First-principles data

We ran r²SCAN on RbScS2 (space group #194) and found that its electron effective mass m* is 0.71 m_0.
When Sc5Ag4In (space group P4/mmm) is calculated with HSE06, the density of states within about 0.2 eV of the Fermi energy is 0.493 states/eV per atom.
We ran r²SCAN on LaCu2AsP (space group #63) and found that its length of lattice vector a is 5.643 Å, its b is 11.29 Å, its unit-cell parameter c is 5.610 Å, its mass density is 6.913 g/cm^3 and its mean nearest-neighbour distance is 2.528 Å.
When MgCdB4 (space group Cm) is calculated with GGA-PBEsol, the reflectance at 589 nm is 68.91 %, the refractive index at a wavelength of 589 nm is 0.993, the imaginary part of the refractive index at 589 nm is 2.967, the refractive index at a wavelength of 193 nm is 3.109 and the imaginary part of the refractive index at 193 nm is 1.583.
We ran rev-vdW-DF2 on HfTiSSe2Te (space group Pm) (remark: doubtful: the cell's symmetry or starting geometry may have kept it from a lower structure) and found that its density of states within about 0.2 eV of the Fermi energy is 0.264 states/eV per atom.
We ran GGA-PBEsol on chromium monosilicide (CrSi) (space group #19) and found that its ΔHf is -0.37 eV atom⁻¹. When CrSi (P213) is measured, the formation enthalpy is -15 kcal/mol (298 K).
When CoCuO4 (space group I41md) is calculated with PBEsol+SOC, the density of states within about 0.4 eV of the Fermi energy is 0.696 states/eV per atom, the largest local magnetic moment (spin contribution) is 0.889 μB and the largest magnitude of the atomic orbital moment μL is 0.028 μB.
We ran r²SCAN on 15R-ZnS (space group R3m) (+1.5% biaxial strain in the (0001) plane) and found that its V/N is 20.0 Å³ per atom. Experimentally, unstrained ZnS (15-layer polytype, R3m) has a volume of 19.85 Å³/atom (diffraction).